Compound  Space group  Case  experiment  Functional  Remark  Result
ordered Hg0.5Zn0.5S0.75Te0.25  No. 6  -  -  r2SCAN  -  calculated electronic gap between occupied and empty levels 0.000 eV
SrPd2SnAs (strontium palladium tin arsenide)  No. 129  neutral As vacancy, pure-element reservoirs, 30-atom supercell  -  PET-OMat-S (machine-learned potential)  -  energy of formation 1.2 eV
Ag2ZnSiO4  No. 7  -  volume = 12.98 Å³/atom (diffraction)  HSE06  -  average volume per atom 13 Å³ per atom
RhSnTe (rhodium tin telluride)  No. 14  -  -  PBEsol  -  G_H 57.65 GPa; E_VRH 146.8 GPa; Poisson's ratio (Hill) 0.274; polycrystalline P-wave velocity 4.589 km s⁻¹; polycrystalline transverse sound velocity 2.562 km s⁻¹; Debye temperature from elastic constants 303.0 K
(0001) intermetallic Mn2Fe4Ni surface  No. 166  thickness t = 13.9 Å  -  PBEsol  -  average DOS within approximately ±0.2 eV of the Fermi level 1.289 states/eV per atom; spin polarization around the Fermi energy 3.65 %; highest spin magnetic moment among all atomic sites 1.959 Bohr magnetons
Ga3Al4P6As  No. 160  Pb replacing Ga (next to 4 P), site fraction 1/9  -  WC  doubtful  total spin magnetic moment of the cell 0.001 Bohr magnetons; highest spin magnetic moment among all atomic sites 0.000 Bohr magnetons
RuB (ruthenium monoboride)  No. 71  -  -  MACE-MPA-0 (machine-learned potential)  -  formation energy per atom -0.3 eV per atom
intermetallic LaY3Ga4  No. 123  Pb replacing Ga, site fraction 1/16  -  MACE-MPA-0 (machine-learned potential)  -  energy of substitution 0.5 eV